Computed values

MnVO4 (P21/c) by PBE → min. internuclear distance 1.878 Å
zinc-blende indium(III) nitride by PBE → bulk modulus K 121 GPa; vs experiment: InN (wurtzite, P63mc): bulk modulus 144 GPa (X-ray diffraction)
tetragonal titanium niobium oxide TiNbO4 (I-4m2, no. 119) by PBEsol → V/N 12.1 Å^3/atom
ZnSiCl6 (R-3) by PW91 (remark: doubtful: it includes the strain energy of another functional's geometry) → E_f -0.95 eV per atom
trigonal SnGe2SeTe2 (P3m1, no. 156), (11-20) face, 6.3 Å film by PET-OMAD-S (machine-learned potential) → surface energy 0.47 J/m^2
cubic BaHg intermetallic (Pm-3m, no. 221), (1 1 0) face, 17.3 Å film by MACE-MPA-0 (machine-learned potential) → surface energy 0.32 J/m^2
hexagonal WCu5 intermetallic (P6322, no. 182), (10-10) face, 7.7 Å film by SCAN (remark: doubtful: it includes the strain energy of another functional's geometry) → surface energy 2.27 J/m^2
orthorhombic TiTaNbMo3 intermetallic (Cmm2, no. 35), (0 1 0) face, 6.8 Å film by LDA → surface energy 2.81 J/m^2
cubic Laves phase LaNi2, Ni-site Zn (Zn_Ni), 1 in 16 by PBE → mean density of states in a window of roughly ±0.4 eV centred on E_F 0.735 states/eV per atom
TiMoS3Se (P3m1), neutral S-on-Mo antisite, 24-atom cell, from the pure elements by LDA (remark: doubtful: it includes the strain energy of another functional's geometry) → E_f 5.30 eV
Pb7S6Se (C2/m), (110) surface, 8.3 Å film by HSE06@PBE → computed E_g 1.77 eV
HfWN2 (P-6m2) by PBEsol → E_f -1.05 eV per atom
orthorhombic boron nitride (BN) (Fmm2, no. 42), nanosheet, 1 layer by rev-vdW-DF2 → cleavage energy E_cl 0.34 J/m^2
monoclinic GeCSi10 (Cm, no. 8) by PBEsol (remark: doubtful: it includes the strain energy of another functional's geometry) → E_f 0.10 eV per atom
orthorhombic ordered AlP0.25As0.75 (Amm2, no. 38) by PW91 → computed E_g 1.35 eV
monoclinic SnSSe (C2/m, no. 12), nanosheet, 3 layers by HSE06@PBE → valence band maximum below the vacuum level 6.54 eV
GeCSi6 (Cm), (010) surface, 9.1 Å film by r²SCAN → average nearest-neighbor distance 2.113 Å, slab thickness between the outermost nuclei 8.210 Å, min. internuclear distance 1.792 Å
CdO (F-43m), (110) surface, 10.8 Å film by PBEsol → average nearest-neighbor distance 2.146 Å, slab thickness between the outermost nuclei 9.019 Å, min. internuclear distance 2.076 Å
orthorhombic copper diselenide, (0 0 1) face, 9.5 Å film by PBE → work function φ 5.09 eV
clinopyroxene magnesium metagermanate (C2/c, no. 15), (0 0 1) face, 5.1 Å film by vdW-DF2 → computed E_g 2.73 eV; vs experiment: bulk MgGeO3 (Pbca): optical gap 5.68 eV (polycrystal, 295 K, diffuse reflectance)
monoclinic palladium platinum cobalt oxide Pd2PtCo3O6 (C2/m, no. 12), (1 0 0) face, 6.3 Å film by LDA → average nearest-neighbor distance 1.805 Å, slab thickness between the outermost nuclei 5.831 Å, min. internuclear distance 1.672 Å
tetragonal Zr2Ga intermetallic (I4/mcm, no. 140) by optB88-vdW → mean density of states in a window of roughly ±0.2 eV centred on E_F 0.935 states/eV per atom
PdIr3Co6 (Pm) by RPBE (remark: doubtful: it includes the strain energy of another functional's geometry) → E_f 0.12 eV per atom
monoclinic scandium gallium aluminum nitride Sc3Ga2AlN6 (Cm, no. 8), N-site C (C_N) (site 4 of 6), 1 in 18 by r²SCAN → net μ_spin per cell 1 Bohr magnetons, largest on-site spin moment 0.370 Bohr magnetons
orthorhombic molybdenum chromium germanide MoCr2Ge6 (C222, no. 21), (0 0 1) face, 20.0 Å film by MACE-MPA-0 (machine-learned potential) → surface energy 0.77 J/m^2
rhombohedral ordered MgS0.8Te0.2 (R-3m, no. 166), (11-20) face, 5.7 Å film by PBEsol → valence band maximum below the vacuum level 4.33 eV
rhombohedral Sb2SeTe2 (R3m, no. 160) by vdW-DF-C09 → V/N 30.6 Å^3/atom; vs experiment: Sb2SeTe2 (R-3m): volume 30.32 Å³/atom (302 K, diffraction)
orthorhombic ordered Mg0.5Cd0.5F2 (Cmmm, no. 65), neutral Mg monovacancy (V_Mg), under +1.5% of biaxial strain in the (010) plane ({110} on the underlying tetragonal axes), 24-atom cell by PBE+D3 → net μ_spin per cell 0.000 Bohr magnetons, largest on-site spin moment 0.000 Bohr magnetons
tantalum disilicide (TaSi2), (001)-oriented slab, about 8 Å thick, with Al for the outermost Si by MS2 → N(E_F) 0.244 states/eV per atom
orthorhombic ordered HfSn0.5Si0.25Ge0.25O4 (Pmmm, no. 47) by r²SCAN (remark: doubtful: it includes the strain energy of another functional's geometry) → E_f -2.94 eV per atom
monoclinic Fe4Co intermetallic (C2/m, no. 12), (1 0 0) face, 6.9 Å film by r²SCAN (remark: doubtful) → mean density of states in a window of roughly ±0.2 eV centred on E_F 1.822 states/eV per atom
rhombohedral MgAl intermetallic (R-3m, no. 166), (10-10) face, 10.5 Å film by PBEsol → work function φ 3.67 eV